DFT results

## ordered Na₀.₅Li₀.₅Te₀.₂₅Se₀.₇₅ in P3m1
HSE06 results
calculated E_gap: 0.89 eV

## orthorhombic SrSnO3 in Pnma
PBEsol results
electron effective mass m*: 0.40 m_0

## ordered Ba₀.₅Ca₀.₅MnO₃ in P6̄m2, on the lattice of BaSrMn2O6
PBE results
maximum site-projected spin moment: 2.728 μB

## MoO₂Se in P4/mmm
revPBE results
remark: doubtful
DOS within ~0.2 eV of EF: 0.196 states/eV per atom
average electron speed at the Fermi level: 4.584 10⁵ m/s

## Na₂CaOF₂ in P4/mmm, -0.5% biaxial strain in the (001) plane
PBEsol results
lowest q = 0 optical phonon frequency ν_opt (minus sign if imaginary): 107.1 cm-1
⟨ε∞⟩: 2.315
orientationally averaged refractive index in the long-wavelength limit: 1.521
linear birefringence (e-ray index minus o-ray index): 0.054

## Ru₃PtPdNi in Pmm2, +2% biaxial strain in the (001) plane
CHGNet 0.3.0 (machine-learned potential) results
cell volume per atom: 14.3 Å³ per atom

## HfV₃Si₄ in Pmm2, +1% biaxial strain in the (100) plane
PBE results
DOS within ~0.2 eV of EF: 0.648 states/eV per atom
E(ε) − E(0): 0.539 meV per atom
mean in-plane normal stress in the tension-positive convention: 0.106 GPa

## hexagonal La₂O₃ in P3̄m1
GW (G0W0 from PBEsol) results
calculated E_gap: 5.41 eV
measured: band gap 6.0 eV

## SnBr₂ in Pnma, -3.6% biaxial strain in the (001) plane
GLLB-SC results
directionally averaged hole effective mass (harmonic mean): 1.079 m_0

## PbFe2TiO6 in R3
HSE06 results
calculated minimum direct band gap: 2.666 eV
maximum site-projected spin moment: 4.123 μB

## Cu₂F₃ in R3̄c
WC results
ΔEf: -1.32 eV atom⁻¹

## honeycomb Na₂IrO₃
r2SCAN results
a: 5.482 Å
unit-cell edge length b: 9.471 Å
unit cell dimension c: 5.535 Å
density: 7.025 g/cm³
mean NN distance: 2.121 Å
β angle of the conventional unit cell: 109.7 degrees
measured: a = 5.427, b = 9.395, c = 5.614 Å (monoclinic honeycomb, single crystal, x-ray diffraction, on the paper's own axes)

## Rh3PtNi2Al6 in P4mm
PET-OMat-S (machine-learned potential) results
cell volume per atom: 13.2 Å³ per atom

## CsKCdSe₂ in P4̄m2
r2SCAN results
lowest q = 0 optical phonon frequency ν_opt (minus sign if imaginary): 48.67 cm-1

## Ta₂O₅ in Cm, +1.6% uniaxial strain along [001]
r2SCAN results
calculated E_gap: 3.41 eV
measured: unstrained Ta2O5 (phase not stated): band gap 4.0 eV

## Cu₄PdNiSn₂ in Pmm2, -2% biaxial strain in the (001) plane
LDA results
DOS within ~0.2 eV of EF: 0.380 states/eV per atom

## TaWCN in Cm, +4.5% uniaxial strain along [010]
PBE results
density of states at the Fermi level: 0.094 states/eV per atom

## TaMo3S8 in Imm2, +1% uniaxial strain along [001]
vdW-DF results
E(ε) − E(0): 1.017 meV per atom
uniaxial stress (tension positive): 1.618 GPa

## HgAgO in F-43m
PBE results
lowest q = 0 optical phonon frequency ν_opt (minus sign if imaginary): 94.21 cm-1

## CoPt₂RuSi₄ in Pm
LDA (VWN) results
DOS within ~0.2 eV of EF: 0.298 states/eV per atom
maximum site-projected spin moment: 0.000 μB

## NaSnP in P6₃mc, +2% biaxial strain in the (10-10) plane
PBE results
electron effective mass m*: 0.28 m_0

## orthorhombic SnF₂
PBEsol results
directionally averaged hole effective mass (harmonic mean): 1.628 m_0

## K₅AgS₃ in P6̄2m, +0.5% biaxial strain in the (0001) plane
LDA results
calculated minimum direct band gap: 1.017 eV

## bcc Na, at 4 GPa
PBE results
DOS within ~0.2 eV of EF: 0.390 states/eV per atom
average electron speed at the Fermi level: 11.49 10⁵ m/s
direction-averaged Drude plasma frequency: 6.840 eV
(ρλ)_avg over directions: 11.68 10⁻¹⁶ Ω m²
measured: Na (bcc, Im-3m) at ambient pressure: plasma energy 5.71 eV (optical)